GGA-PBEsol gives Co₂Zn₉Ca (space group P6/mmm) a volume of 14.5 Å³/atom.
r²SCAN predicts that Zr₂LaNaO₆ (space group Pmma) (+1.2% biaxial strain in the (010) plane) (remark: doubtful) has an orientationally averaged effective hole mass (harmonic average) of 1.230 m_e.
HSE06@PBE gives a sheet of W3MoS7Te (-1.2% biaxial strain in its plane) (remark: doubtful) a VBM depth below vacuum of 5.44 eV.
rSCAN gives Nb₂GaLiO₆ (space group Pmm2) (at 8 GPa) a DOS within ~0.2 eV of E_F of 0.398 states/eV per atom.
PBE+D3 predicts that Al2PSb (space group P-4m2) (-2.4% uniaxial strain along [100]) has a lowest optical phonon frequency at Γ (imaginary shown as negative) of 92.61 cm-1.
HSE06@PBE gives a sheet of Bi2Te2Se a VBM depth below vacuum of 5.63 eV.
LDA (VWN) gives HfSrBaGeO₆ (space group F4̄3m) a calculated direct gap E_g,dir of 4.224 eV.
rev-vdW-DF2 predicts that PbMoCSn (space group P3m1) has a DOS within ~0.4 eV of E_F of 0.752 states/eV per atom.
When Fe3Sn (P63/mmc) is measured, the saturation moment per atom is 1.7 μB (single crystal, 2 K, SQUID magnetometry). GGA-PBEsol predicts that D019 Fe3Sn (space group P63/mmc) has a magnetic moment per atom of 1.71 μ_B/atom.
GGA-PBE gives Al₃InN₄ (space group Pm) an average In-site bond length (4 nearest neighbors) of 2.129 angstrom.
GGA-PBEsol predicts that a freestanding sheet of TiS₂ (titanium disulphide) has a unit cell dimension a of 3.352 angstrom, an average nearest-neighbor distance ⟨d_NN⟩ of 2.403 angstrom and a thickness between the outermost atoms of 2.848 angstrom.
GFN1-xTB (tight binding) predicts that Ga₃InN₄ (space group P3m1) (+1% biaxial strain in the (0001) plane) has a volume of 14.1 Å³/atom.